Computed values

DFT-HSE06 predicts that an Ir(In) center in In2Si2O7 (Fd-3m) (site fraction 1/8) has a calculated max. energy gap near EF of 2.916 eV and a calculated electronic gap between occupied and empty levels of 2.916 eV.
DFT-PBEsol gives an In(Hg) center in Hg3AsS4Br (P63mc) (site fraction 1/12) a calculated max. energy gap near EF of 1.157 eV and a calculated electronic gap between occupied and empty levels of 0.000 eV. When undoped Hg3AsS4Br (P63mc) is measured, the band gap is 2.43 eV (optical absorption).
PBEsol+SOC predicts that SrTiF6 (Fm-3m) has a calculated max. energy gap near EF of 4.871 eV and a calculated electronic gap between occupied and empty levels of 4.871 eV.
DFT-HSE06 gives SnSi2Ge3 (Pmm2) a calculated max. energy gap near EF of 0.493 eV and a calculated electronic gap between occupied and empty levels of 0.493 eV.